Calculated properties

4H-germanium carbide (No. 186), neutral Va_Ge (site 2 of 2), 32-atom supercell | AM05 | calculated widest DOS gap near the Fermi level EF 1.302 eV | calculated HOMO-LUMO gap 0.000 eV
La3YGa4 (No. 123), neutral Va_Y, 32-atom supercell | vdW-DF2 | near-Fermi-level density of states (DOS, window half-width ≈ 0.4 eV) 0.789 states/eV per atom
MgRuGa(110) surface (No. 107), thickness t = 6.7 Å | r2SCAN meta-GGA | near-Fermi-level density of states (DOS, window half-width ≈ 0.2 eV) 0.562 states/eV per atom
W4Cr5 (No. 139) | HSE06 hybrid DFT | calculated Eg 0.00 eV
SrMgAg2In2(10-10) surface (No. 164), thickness t = 12.3 Å | HSE06 hybrid DFT | E_vac − EF 4.08 eV
CaZn2AlSi(010) surface (No. 44), thickness t = 12.3 Å | r2SCAN meta-GGA | E_vac − EF 3.83 eV
vacancy-ordered double perovskite cesium zirconium chloride | HSE06 hybrid DFT | calculated Eg 5.11 eV; vs experiment: Cs2ZrCl6 (Fm-3m): optical gap = 4.77 eV (nanostructure, UV-visible absorption onset)
IrPt3Ni3 (No. 148) | DFT (PBEsol) | heat of formation 0.00 eV per atom
Sc3Rh4Ga (No. 166) | HSE06 hybrid DFT | near-Fermi-level density of states (DOS, window half-width ≈ 0.4 eV) 0.193 states/eV per atom
Co2Al5 (P63/mmc), Cu substituting for Al (next to 6 Al and 6 Co), 1 in 20 | SOGGA11 | near-Fermi-level density of states (DOS, window half-width ≈ 0.4 eV) 0.426 states/eV per atom
WMn2Ga(110) surface (No. 123), thickness t = 4.2 Å | DFT (PBEsol) | E_vac − EF 4.87 eV
GaPO2S2 (No. 1), As_P, 1 in every 6 substituted | HSE06 hybrid DFT | calculated widest DOS gap near the Fermi level EF 3.879 eV | calculated HOMO-LUMO gap 3.879 eV